{"formula": "stannite GaZn2CuSe4", "xc": "HSE06", "formation energy per atom [eV per atom]": -0.75}
{"formula": "zirconium trisulfide", "sg": "P21/m, monoclinic", "xc": "r2SCAN+rVV10", "formation energy per atom [eV per atom]": -1.44, "measured": "formation enthalpy -619.8 kJ/mol (powder, assessed value from Chemical Thermodynamics of Zirconium)"}